Task: estimate the GGA-PBEsol result for NaAlSiS4 (I-4).
Answer: formation energy from the elements -0.98 eV/atom

Q: What does r²SCAN give for Li2ZnTeSe (P3m1)?
A: The formation energy from the elements is -1.05 eV/atom.

Task: estimate the r²SCAN result for AcSnO2Br (I4mm).
Answer: formation energy from the elements -2.45 eV/atom

Q: What does r²SCAN+rVV10 give for Ga2S3 (Cm) (nonmagnetic calculation)?
A: The formation energy from the elements is -0.72 eV/atom.
Measurements on Ga2S3 (Cc) find a formation enthalpy of -516 kJ/mol (298 K, thermochemical tables).

Q: What does r²SCAN+rVV10 give for CsRbLi2Cl4 (P4mm)?
A: The formation energy from the elements is -2.21 eV/atom.

Task: estimate the HSE result for RbZn2AsTe (P3m1).
Answer: formation energy from the elements -0.62 eV/atom

Q: What does r²SCAN give for YScIr (Pnma)?
A: The formation energy from the elements is -0.85 eV/atom.

Task: estimate the r²SCAN+rVV10 result for NiAs2 (C2/c).
Answer: formation energy from the elements -0.19 eV/atom